Computed values

compound & symmetry & system & functional & result & experimental value \\
\hline
YSi2NbO8 & #82 & -1.2% (001) biaxial strain & DFT-PBE & atomic volume 10.1 Å³ per atom & - \\
InTe & #160 & same cell size and shape as InSe & PBE+D3(BJ) & compression modulus 61 GPa & InTe (I4/mcm): bulk modulus = 28.7 GPa (high-pressure diffraction) \\